## RbK2TlBr4 (P2/m), on the lattice of RbK2TlCl4
DD-RSH-CAM results
theoretical minimum direct energy gap: 5.934 eV

## Lu1 O5 S1 Sb1 Zn2 (P1)
PBE0 results
theoretical minimum direct energy gap: 3.452 eV

## K1 La1 S2 (R-3m), -1.5% uniaxial strain along [1-100]
DD-RSH-CAM+SOC results
theoretical minimum direct energy gap: 4.444 eV

## Br2 Ca1 Cl4 Sb1 Tl1 (C2), -3% uniaxial strain along [001]
PBEsol results
theoretical minimum direct energy gap: 3.030 eV

## zinc-blende SiGe, at 3 GPa
WC results
theoretical minimum direct energy gap: 1.898 eV

## Au1 F6 K1 (R-3), on the lattice of RbAuF6
BEEF-vdW results
theoretical minimum direct energy gap: 2.037 eV

## MgO2 (Pa-3), -1% biaxial strain in the (001) plane
evGW0@PBEsol results
theoretical minimum direct energy gap: 8.118 eV
measured: MgO2 (Pa-3): optical gap 4.41 eV (nanostructure, UV-Vis absorption)

## O2 S1 Sc1 Y1 (P4mm)
TPSSh results
theoretical minimum direct energy gap: 4.239 eV

## Pb3 S5 Sn2 (R-3m)
HSE06 results
theoretical minimum direct energy gap: 0.318 eV

## Cl4 Cs2 F2 Ge1 (I4/mmm), at 4 GPa
HSE06 results
theoretical minimum direct energy gap: 4.089 eV

## Lu1 O8 Ta2 Y1 (P2)
PBEsol results
theoretical minimum direct energy gap: 4.435 eV

## Ca1 Cd1 O1 Se1 (P63mc)
HSE06 results
theoretical minimum direct energy gap: 2.142 eV
direction-averaged hole mass m_h (harmonic mean): 0.421 m0

## Al4 As4 B3 P3 (R3m)
HSE06 results
theoretical minimum direct energy gap: 1.400 eV

## Cd1 Te5 Zn4 (Imm2)
HSE06 results
theoretical minimum direct energy gap: 2.030 eV

## Se1 Te2 (Pnnm)
HSE06+D3(BJ) results
theoretical minimum direct energy gap: 0.789 eV

## Au1 Br3 Na4 (Cmmm)
rSCAN results
theoretical minimum direct energy gap: 2.774 eV